Formula	Space group	Case	Functional	Remark	Result	measured
Na4AuCuP2	C2/m	+1.5% biaxial strain in the (100) plane	DFT (PBE)	-	lattice parameter a 6.871 Å; unit cell dimension b 8.862 Å; lattice parameter c 5.589 Å; crystallographic density D$_{x}$ 4.045 g/cm3; average nearest-neighbor distance ⟨d$_{NN}$⟩ 2.642 Å; minimum first-shell distance around P 2.248 Å	-
rhombohedral barium titanium oxide	R3m	-	rigid-ion Morse (force field)	doubtful	atomic volume 12.8 Å³/atom	volume 12.84 Å³/atom (diffraction)